DFT results

Ag5SbO4Se (#129) | MACE-MPA-0 (machine-learned potential) | elastic tensor component C44 3.75 GPa | polycrystalline Poisson's ratio ν (Hill average) 0.402 | longitudinal acoustic velocity (polycrystalline average) 2.901 km/s | speed of sound (shear waves, polycrystal) 1.174 km/s | Debye temperature (elastic) 150.6 K
Pd2BiTe3 (#164) | SG4 | density of states within about 0.4 eV of the Fermi energy 0.483 states/eV per atom
Ag12In3Bi (#229), uniaxial strain ∥ [001]: -3.6%, transverse dimensions constant | r2SCAN meta-GGA | avg. NN distance r_NN 2.897 Å | smallest first-neighbour distance of indium 2.885 Å | distance from In to its farthest first-shell neighbor 2.991 Å
Cu2SiTe3 (Imm2) | DFT (PBEsol) | density of states within about 0.2 eV of the Fermi energy 0.134 states/eV per atom | G_H 26.19 GPa | Hill-averaged Young's modulus 68.84 GPa | polycrystalline Poisson's ratio ν (Hill average) 0.314 | longitudinal acoustic velocity (polycrystalline average) 4.061 km/s | speed of sound (shear waves, polycrystal) 2.114 km/s
VSn2Se6 (#12), uniaxial strain ∥ [010]: +3% | MS-PBEl | net magnetization 0.13 μB/atom
La9Fe2Sn3 (#164) | SG4 | average volume per atom 28.5 Å³/atom
Mo2Hf2C3 (R3m) | MACE-MPA-0 (machine-learned potential) | elastic tensor component C44 51.88 GPa | polycrystalline Poisson's ratio ν (Hill average) 0.345 | longitudinal acoustic velocity (polycrystalline average) 5.720 km/s | speed of sound (shear waves, polycrystal) 2.784 km/s | Debye temperature (elastic) 401.1 K
LuZnSbO (#129) | MACE-MPA-0 (machine-learned potential) (remark: doubtful: it relaxed to a cell whose proportions differ from the given one's by over 8%) | heat of formation -1.76 eV/atom
LiLa2FeO6 (R-3), +1.5% uniaxial strain along [0001] | WC (remark: not the ground state) | net magnetization 0.30 μB/atom
CdCu4S5 (#82) | r2SCAN meta-GGA | density of states within about 0.2 eV of the Fermi energy 0.719 states/eV per atom
Co7Cu (#225) | WC (remark: doubtful: it includes the strain energy of another functional's geometry) | heat of formation 0.08 eV/atom
NiAg4 (#71), using the AuAg4 cell parameters | optB86b-vdW | density of states within about 0.2 eV of the Fermi energy 0.633 states/eV per atom
Ca5Tl4Sn (#123) | r2SCAN+SOC (remark: doubtful: it includes the strain energy of another functional's geometry) | heat of formation -0.59 eV/atom
Cr4RhPt (#216) | PET-OMat-S (machine-learned potential) | average volume per atom 12.6 Å³/atom
ordered Cd0.75Zn0.25S0.25Te0.75 (#160) | DFT (PBEsol) | bulk modulus B_0 47 GPa
As2S2Se (R3m), -0.5% biaxial strain in the (0001) plane | DD-RSH-CAM | calculated direct band gap 1.122 eV
FeCo2Pd5 (#65) | HISS | net magnetization 1.19 μB/atom
ZrHfMoN3 (#107) | r2SCAN meta-GGA | heat of formation -1.45 eV/atom
C10H9N3 (P-1), at 1 GPa | r2SCAN+D3(BJ) (remark: doubtful) | electron effective mass m* 6.48 m₀
NpCo2 (#227), +2.25% (001) biaxial strain | r2SCAN meta-GGA | net magnetization 0.62 μB/atom
Ti4Fe5Ga (#123) | r2SCAN meta-GGA | average volume per atom 12.5 Å³/atom
Nd2CuO4 (I4/mmm), at 6 GPa | PBEsol+SOC | density of states within about 0.2 eV of the Fermi energy 1.417 states/eV per atom | maximum local spin moment 2.654 Bohr magnetons | maximum absolute local orbital moment 2.094 Bohr magnetons [experiment: Nd2CuO4 (I4/mmm) at ambient pressure: ordered moment 1.3 μB (for Nd, 0.4 K, neutron diffraction)]
WAlO4 (#71), under an applied pressure of 15 GPa | PET-MAD-S 1.6 (machine-learned potential) | average volume per atom 9.6 Å³/atom [experiment: WAlO4 (C2/m) at ambient pressure: volume 9.78 Å³/atom (diffraction)]
CoFe7 (Fm-3m) | DFT (PBEsol) (remark: doubtful) | density of states within about 0.2 eV of the Fermi energy 1.508 states/eV per atom | spin polarization near E_F -4.25 % | maximum local spin moment 1.556 Bohr magnetons